Computed values

At the r2SCAN level, Sc2Se2Te (Immm, No. 71) (+0.5% biaxial strain in the (100) plane) shows a longest distance from Se to its first shell of neighbours of 2.715 Å and a strain normal to the (100) plane of -0.241 %.
According to HSE06, MgHgSn2P4 (I-4) has a calculated smallest direct gap of 1.316 eV.
According to PBEsol, YZrSb (P4/nmm) has a volume of 24.6 Å³/atom.
At the LDA level, BaO (P63mc) (on the lattice of PbO) (remark: without LO-TO splitting) shows a highest zone-center phonon of 432 cm-1. In the lab, unstrained BaO (Fm-3m) shows a highest zone-centre phonon of 146 cm⁻¹ (infrared TO mode).